DFT results

1. Hf<sub>0.5</sub>Zr<sub>0.5</sub>O<sub>2</sub> + 6.25 at.% Y (cation basis), orthorhombic Pbca, antipolar, with 1.56% of O sites empty to balance the dopant charge, lattice-matched to the polar phase's (111) plane under 0% biaxial strain, own minimum-energy orientation, cation disorder from a single Hf<sub>15</sub>Zr<sub>15</sub>Y<sub>2</sub>O<sub>63</sub> SQS: r²SCAN (remark: not checked against measurements) theoretical VBM–CBM gap (counting any defect levels) 4.03 eV
2. antipolar orthorhombic (Pbca) ZrO2 with Ti on 18.8% of the cation sites, stress-free, one quasi-random Zr26Ti6O64 cell: PBEsol (remark: not checked against measurements) theoretical VBM–CBM gap (counting any defect levels) 2.68 eV
3. monoclinic Hf<sub>0.5</sub>Zr<sub>0.5</sub>O<sub>2</sub> (P21/c) with uncompensated O vacancies on 1.56% of O sites, lattice-matched to the polar phase's (001) plane under 0% biaxial strain, own minimum-energy orientation, cation disorder from a single Hf<sub>16</sub>Zr<sub>16</sub>O<sub>63</sub> SQS: r2SCAN+rVV10 (remark: not checked against measurements) theoretical VBM–CBM gap (counting any defect levels) 1.74 eV
4. HfO<sub>2</sub> (polar orthorhombic Pca2₁) doped with Sc on 6.25% of the cation sublattice and charge-balanced by vacancies on 1.56% of O sites, (001) epitaxial film, 0% biaxial strain, alloy modeled by one Hf<sub>30</sub>Sc<sub>2</sub>O<sub>63</sub> SQS: PBEsol (remark: not checked against measurements) theoretical VBM–CBM gap (counting any defect levels) 3.52 eV
5. polar Pca2₁ phase of Hf<sub>0.5</sub>Zr<sub>0.5</sub>O<sub>2</sub> with 6.25 cat.% Ge, (001) film with ε<sub>xx</sub> = ε<sub>yy</sub> = -2% in the film plane, one Hf<sub>15</sub>Zr<sub>15</sub>Ge<sub>2</sub>O<sub>64</sub> SQS supercell, homogeneous reversal via space group Pbcm, O atoms traversing the cation planes: HSE06 on r2SCAN+rVV10 geometries theoretical VBM–CBM gap (at the transition state) 5.33 eV
6. polar orthorhombic (Pca21) ZrO2 with Ba on 3.12% of the cation sites and compensating vacancies on 1.56% of the O sites, stress-free, one quasi-random Zr31BaO63 cell, uniform polarization reversal with oxygen crossing the cation planes, through Pbcm: HSE06 on r2SCAN+rVV10 geometries theoretical VBM–CBM gap (at the transition state) 4.95 eV
7. perovskite BaTiO<sub>3</sub> containing 1 Ba vacancy and 2 interstitial H per 8 formula units, stress-free P1 structure, lowest-energy arrangement identified: DD-PBE0 on r2SCAN+rVV10 geometries (remark: not checked against measurements) theoretical VBM–CBM gap 3.82 eV
8. Pca2₁ HfO<sub>2</sub> with 6.25% Sr on cation sites and compensating vacancies on 3.12% of O sites, dopants filling adjacent cation planes perpendicular to the b axis in turn, Hf<sub>30</sub>Sr<sub>2</sub>O<sub>62</sub> cell at its equilibrium lattice parameters: PBEsol (remark: not checked against measurements) theoretical VBM–CBM gap (counting any defect levels) 3.44 eV
9. zinc-doped Hf<sub>0.5</sub>Zr<sub>0.5</sub>O<sub>2</sub>, monoclinic P21/c polymorph, 3.12% cation-site substitution, 1.56% of O sites vacant as compensation, lattice-matched to the polar phase's (001) plane under +2% biaxial strain, own minimum-energy orientation, cation disorder from a single Zr<sub>16</sub>Hf<sub>15</sub>ZnO<sub>63</sub> SQS: r2SCAN+rVV10 (remark: not checked against measurements) theoretical VBM–CBM gap (counting any defect levels) 4.26 eV
10. Sc-doped orthorhombic Pbcn Hf<sub>0.5</sub>Zr<sub>0.5</sub>O<sub>2</sub> with 6.25% of cation sites doped and charge-compensating O vacancies on 1.56% of O sites, lattice-matched to the polar phase's (001) plane under -3% biaxial strain, own minimum-energy orientation, cation disorder from a single Hf<sub>15</sub>Zr<sub>15</sub>Sc<sub>2</sub>O<sub>63</sub> SQS: HSE06 on r2SCAN+rVV10 geometries (remark: not checked against measurements) theoretical VBM–CBM gap (counting any defect levels) 5.25 eV
11. GdAlO<sub>3</sub> perovskite: HSE06 on r2SCAN+rVV10 geometries (remark: 4f levels left out) theoretical VBM–CBM gap 6.86 eV [observed: optical gap = 7.08 eV (host exciton energy)]
12. wurtzite Al0.67Sc0.33N with B on 8.33% of the cation sites, (0001) film at +1% biaxial strain, one quasi-random Al28Sc16B4N48 cell: r²SCAN (remark: the same calculation in HSE06 missed its lab check) theoretical VBM–CBM gap (counting any defect levels) 2.71 eV
13. t-phase Hf<sub>0.5</sub>Zr<sub>0.5</sub>O<sub>2</sub> (space group P42/nmc) with 6.25 cation% Sc and 3.12 cation% W, stress-free, Zr<sub>15</sub>Hf<sub>14</sub>Sc<sub>2</sub>WO<sub>64</sub> SQS supercell, one configuration: HSE06 (remark: not checked against measurements) theoretical VBM–CBM gap (counting any defect levels) 4.44 eV
14. rock-salt ZnO doped with 50 at.% Ca (cation basis), stress-free, Zn<sub>24</sub>Ca<sub>24</sub>O<sub>48</sub> SQS supercell, one configuration: r2SCAN+rVV10 (remark: the same calculation in HSE06 missed its lab check) theoretical VBM–CBM gap (counting any defect levels) 2.70 eV
15. layered hexagonal GaN (layers constrained to be planar) with 33.3% of the cations replaced by Sc atoms that fill adjacent basal planes one after another, Ga<sub>32</sub>Sc<sub>16</sub>N<sub>48</sub> cell at its equilibrium lattice parameters: LDA (remark: the same calculation in HSE06 missed its lab check) theoretical VBM–CBM gap (counting any defect levels) 1.79 eV
16. zinc blende GaN co-doped with 6.25% Zn and 2.08% Mo on the cation sites, stress-free, Ga<sub>44</sub>Zn<sub>3</sub>MoN<sub>48</sub> SQS supercell, one configuration: HSE06 on r2SCAN+rVV10 geometries (remark: this method missed its lab check) theoretical VBM–CBM gap (counting any defect levels) 2.20 eV
17. t-phase Hf<sub>0.5</sub>Zr<sub>0.5</sub>O<sub>2</sub> (space group P42/nmc) with 3.12 cation% Lu and 3.12 cation% Ta, stress-free, Hf<sub>15</sub>Zr<sub>15</sub>LuTaO<sub>64</sub> SQS supercell, one configuration: HSE06 on r2SCAN+rVV10 geometries (remark: not checked against measurements) theoretical VBM–CBM gap (counting any defect levels) 5.56 eV
18. tetragonal (P42/nmc) HfO2 with In on 6.25% of the cation sites and compensating vacancies on 1.56% of the O sites, clamped to the polar phase's (111) plane at -2% biaxial strain, in its own lowest orientation, one quasi-random Hf30In2O63 cell: r2SCAN+rVV10 (remark: not checked against measurements; the tetragonal cell is distorted, and is tetragonal only on average) theoretical VBM–CBM gap (counting any defect levels) 4.40 eV
19. m-phase HfO<sub>2</sub> with P21/c symmetry, ε<sub>xx</sub> = ε<sub>yy</sub> = -1% referred to the polar phase's (101) plane, this phase's own lowest-energy orientation: LDA (remark: not checked against measurements; the monoclinic phase is strongly distorted) theoretical VBM–CBM gap 4.54 eV
20. ZrO<sub>2</sub>, tetragonal, S.G. P42/nmc, ε<sub>xx</sub> = ε<sub>yy</sub> = 0% referred to the polar phase's (101) plane, this phase's own lowest-energy orientation: HSE06 on r2SCAN+rVV10 geometries (remark: not checked against measurements) theoretical VBM–CBM gap 5.72 eV
21. layered hexagonal (held flat) GaN with Zn on 4.17% of the cation sites and Nb on 2.08% of the cation sites, stress-free, one quasi-random Ga45Zn2NbN48 cell: HSE06 on r2SCAN+rVV10 geometries (remark: this method missed its lab check) theoretical VBM–CBM gap (counting any defect levels) 2.67 eV
22. ZrO<sub>2</sub>:Ba,Mo (6.25 and 6.25 cat%, respectively) in the monoclinic P21/c phase, stress-free, Zr<sub>28</sub>Ba<sub>2</sub>Mo<sub>2</sub>O<sub>64</sub> SQS supercell, one configuration: PBEsol (remark: not checked against measurements) theoretical VBM–CBM gap (counting any defect levels) 2.03 eV
23. Pca2_1 Hf<sub>0.5</sub>Zr<sub>0.5</sub>O<sub>2</sub>:La with 6.25% La on the cation sublattice and 1.56% compensating plus 1.56% uncompensated V_O on the O sublattice, stress-free, Hf<sub>15</sub>Zr<sub>15</sub>La<sub>2</sub>O<sub>62</sub> SQS supercell, one configuration: HSE06 (remark: not checked against measurements) theoretical VBM–CBM gap (counting any defect levels) 1.24 eV
24. wurtzite AlN with In on 33.3% of the cation sites, (0001) film at -2% biaxial strain, one quasi-random Al32In16N48 cell, uniform polarization reversal through the layered hexagonal structure: HSE06 on r2SCAN+rVV10 geometries theoretical VBM–CBM gap (at the transition state) 2.85 eV
25. tetragonal ZrO<sub>2</sub> in P42/nmc with Mo at 6.25% of the cation sites and cation vacancies at 3.12% of the cation sites for charge neutrality, stress-free, Zr<sub>29</sub>Mo<sub>2</sub>O<sub>64</sub> SQS supercell, one configuration: r²SCAN (remark: not checked against measurements) theoretical VBM–CBM gap (counting any defect levels) 2.54 eV
26. P42/nmc tetragonal ZrO<sub>2</sub>, Al on 6.25% of cation sites, compensating O vacancies on 1.56% of O sites, lattice-matched to the polar phase's (111) plane under +2% biaxial strain, own minimum-energy orientation, cation disorder from a single Zr<sub>30</sub>Al<sub>2</sub>O<sub>63</sub> SQS: PBEsol (remark: not checked against measurements; the tetragonal cell is distorted, and is tetragonal only on average) theoretical VBM–CBM gap (counting any defect levels) 3.87 eV
27. Hf<sub>0.5</sub>Zr<sub>0.5</sub>O<sub>2</sub> + 6.25 at.% Mn (cation basis), orthorhombic Pbca, antipolar, with 3.12% of O sites empty to balance the dopant charge, stress-free, Hf<sub>15</sub>Zr<sub>15</sub>Mn<sub>2</sub>O<sub>62</sub> SQS supercell, one configuration: r²SCAN (remark: not checked against measurements) theoretical VBM–CBM gap (counting any defect levels) 2.31 eV
28. 180° DW on (21-30) in wurtzite-type ZnO, IDB* structure, kink-kink separation 2.5 cells, kink-mediated wall motion using the existing kinks, ε<sub>biax</sub> = -4% (⊥ polar axis): HSE06 on r2SCAN+rVV10 geometries (remark: not checked against measurements; small changes of the gap are unreliable) theoretical VBM–CBM gap (of a single domain, on the supercell's k-mesh) 2.48 eV, theoretical VBM–CBM gap (with the walls, on the supercell's k-mesh) 2.49 eV, valence band edge relative to the single-domain value 0.04 eV, conduction band minimum relative to that of a single domain 0.05 eV
29. lead-doped ZrO<sub>2</sub>, monoclinic P21/c polymorph, 6.25% cation-site substitution, 3.12% of O sites vacant as compensation, stress-free, Zr<sub>30</sub>Pb<sub>2</sub>O<sub>62</sub> SQS supercell, one configuration: HSE06 on r2SCAN+rVV10 geometries (remark: not checked against measurements) theoretical VBM–CBM gap (counting any defect levels) 3.97 eV
30. polar Pca2₁ phase of ZrO<sub>2</sub> with 6.25 cat.% Ge, (111) epitaxial film, -1% biaxial strain, alloy modeled by one Zr<sub>30</sub>Ge<sub>2</sub>O<sub>64</sub> SQS: HSE06 on r2SCAN+rVV10 geometries (remark: not checked against measurements) theoretical VBM–CBM gap (counting any defect levels) 5.44 eV
31. rutile TiO<sub>2</sub>/SiO<sub>2</sub> (001) superlattice, 1 and 3 cation planes in turn, stress-free, space group Cmmm: DD-PBE0 on r2SCAN+rVV10 geometries (remark: not checked against measurements) theoretical VBM–CBM gap 4.08 eV
32. rock salt ZnO with Cd on 33.3% of the cation sites, stress-free, one quasi-random Zn32Cd16O48 cell: HSE06 on r2SCAN+rVV10 geometries (remark: this method missed its lab check) theoretical VBM–CBM gap (counting any defect levels) 1.74 eV